trigonal O6PbRe2 (No. 162)
functional: HSE06
maximum spin magnetic moment on a single atom: 1.247 Bohr magnetons

hexagonal C3Sn2Ti (No. 186)
functional: PET-MAD-S 1.6+D3(BJ) (machine-learned potential)
elastic stiffness coefficient c44: 56.26 GPa
ν (Hill average): 0.294
polycrystalline longitudinal sound velocity: 6.382 km/s
transverse acoustic velocity v_T in polycrystalline form: 3.449 km/s
Debye temperature derived from elastic moduli: 465.5 K

monoclinic H2In2O2SSe (No. 6)
functional: PBEsol
formation energy per atom: -0.99 eV atom⁻¹

Sn2GeSi (Pmm2), at 2 GPa
functional: r2SCAN
mean atomic volume: 27.0 Å3/atom

rhombohedral BeS4TeZn4 (No. 160), uniaxially strained by -1.2% along [11-20]
functional: r2SCAN
remark: without LO-TO splitting
ω_max(Γ): 593 cm-1

rhombohedral Ti2W3 (No. 166), ε_biax = +3% in the (0001) plane
functional: HSE06
lowest zone-center optical phonon frequency (negative if imaginary): 139.3 cm-1

orthorhombic AlAs2B3N2 (No. 35)
functional: PET-MAD-S 1.6 (machine-learned potential)
Debye temperature derived from elastic moduli: 668.6 K

orthorhombic Cr2Ir (No. 63), shear strain of +1.12% between the [100] and [010] directions
functional: r2SCAN
average nearest-neighbor distance: 2.541 Å
minimum first-shell distance around Cr: 2.483 Å
distance from chromium to the furthest atom in its first coordination sphere: 2.752 Å

tetragonal Co2MgTa (No. 123)
functional: PET-OMat-S (machine-learned potential)
remark: without LO-TO splitting
ω_max(Γ): 290 cm-1

trigonal HfS3Se5Zr3 (No. 156)
functional: rVV10
remark: doubtful: the gap is so narrow that the bands may be inverted
conduction-band effective mass: 0.54 m_0

orthorhombic AsBa2BiOSr2 (No. 44)
functional: SevenNet-l3i5 (machine-learned potential)
mean atomic volume: 33.9 Å3/atom

tetragonal Hf2Rh3Ti (No. 123)
functional: r2SCAN
calculated band-gap energy: 0.00 eV

tetragonal BPtRh2Y (No. 123)
functional: PBEsol+U
DOS within ~0.2 eV of E_F: 0.056 states/eV per atom

tetragonal Cu2Nb3 (No. 139), under 4 GPa
functional: r2SCAN
mean atomic volume: 15.3 Å3/atom

monoclinic B2Ba2MgO6 (No. 12), cell parameters taken from Sr2MgB2O6
functional: PBEsol
average nearest-neighbor distance: 1.663 Å
average distance from the Ba site to its 9 nearest neighbors: 2.702 Å

trigonal ordered PtS1.5Te0.5 (No. 156)
functional: r2SCAN+D3(BJ)
formation energy per atom: -0.43 eV atom⁻¹

monoclinic CaGaH5 (No. 4), ε_biax = +1% in the (001) plane
functional: r2SCAN
E_strained − E_unstrained: 0.513 meV/atom
average in-plane stress (tensile positive): 0.775 GPa

tetragonal ordered LaSb0.5As0.5 (No. 123)
functional: PET-OMAD-S (machine-learned potential)
bulk modulus B: 69 GPa

TlCuS (P4/nmm)
functional: r2SCAN+rVV10
density ρ: 8.112 g/cm3
average nearest-neighbor distance: 2.616 Å
a: 3.855 Å
c-axis lattice parameter: 8.264 Å
average distance from the S site to its 4 nearest neighbors: 2.389 Å
observed: a = 3.922, c = 8.123 Å (X-ray diffraction)

cubic GaMo2Ni (No. 216)
functional: r2SCAN
density ρ: 9.389 g/cm3
average nearest-neighbor distance: 2.640 Å
a: 6.097 Å
average distance from the Mo site to its 8 nearest neighbors: 2.640 Å

WTe2 (P-6m2)
functional: HSE06
calculated E_g (direct): 1.389 eV

hexagonal Al5Cr (No. 182)
functional: PET-OMAD-S (machine-learned potential)
remark: without LO-TO splitting
ω_max(Γ): 407 cm-1

orthorhombic RuTi3 (No. 71)
functional: rVV10
DOS within ~0.2 eV of E_F: 1.158 states/eV per atom
mean carrier speed at the Fermi energy: 2.630 10⁵ m/s

triclinic AgAsGeP2Si (No. 1)
functional: SevenNet-0 (machine-learned potential)
remark: doubtful: it relaxed to a cell whose proportions differ from the given one's by over 8%
formation energy per atom: -0.06 eV atom⁻¹

In4PAsSb2 (I-42m)
functional: MACE-MPA-0 (machine-learned potential)
bulk modulus B: 47 GPa

orthorhombic AgAuNb (No. 67)
functional: PBEsol
lowest zone-center optical phonon frequency (negative if imaginary): 44.96 cm-1

orthorhombic C3HfTa2 (No. 71)
functional: SevenNet-0 (machine-learned potential)
remark: without LO-TO splitting
ω_max(Γ): 566 cm-1

rock salt OSr (No. 225)
functional: PBEsol
ν (Hill average): 0.238
polycrystalline longitudinal sound velocity: 5.834 km/s
transverse acoustic velocity v_T in polycrystalline form: 3.420 km/s
Debye temperature derived from elastic moduli: 439.7 K
observed: Poisson's ratio = 0.21 (cubic, 293 K, polycrystal average from single-crystal data), longitudinal speed of sound = 5.674 km/s (rock salt, single crystal, 300 K, Hill average from single-crystal constants, ultrasonic pulse), transverse speed of sound = 3.43 km/s (rock salt, single crystal, 300 K, Hill average from single-crystal constants, ultrasonic pulse), Debye temperature = 438.1 K (rock salt, 298 K, from elastic constants, Hill average of single-crystal elastic constants, ultrasonic pulse)

orthorhombic Ge4Si2W3 (No. 21)
functional: r2SCAN
formation energy per atom: 0.09 eV atom⁻¹

rhombohedral PSrY2 (No. 166)
functional: MACE-MPA-0 (machine-learned potential)
formation energy per atom: -0.72 eV atom⁻¹

rhombohedral As3Ga7P4 (No. 160)
functional: LDA
remark: doubtful: it includes the strain energy of another functional's geometry
formation energy per atom: -0.36 eV atom⁻¹

triclinic AsAu2S4Sb (No. 1), ε_biax = -1% in the (010) plane
functional: r2SCAN
distance from sulfur to the furthest atom in its first coordination sphere: 2.752 Å
(010) out-of-plane strain: 0.842 %